Simulation summary

Q: What does r2SCAN+rVV10 give for BaAgKCl$_{4}$ (P2$_{1}$/m)?
A: The volume is 28.7 Å³/atom.

Task: estimate the r2SCAN+U result for CrRb$_{3}$F$_{7}$ (P4/mbm).
Answer: volume 17.2 Å³/atom
When it is measured, the volume is 17.53 Å³/atom (diffraction).

Task: estimate the DFT-r2SCAN result for ZnRh$_{2}$Ni (Cm).
Answer: volume 12.8 Å³/atom

Q: What does r2SCAN+rVV10 give for GaNaK$_{2}$Sb$_{2}$ (Ibam)?
A: The volume is 31.9 Å³/atom.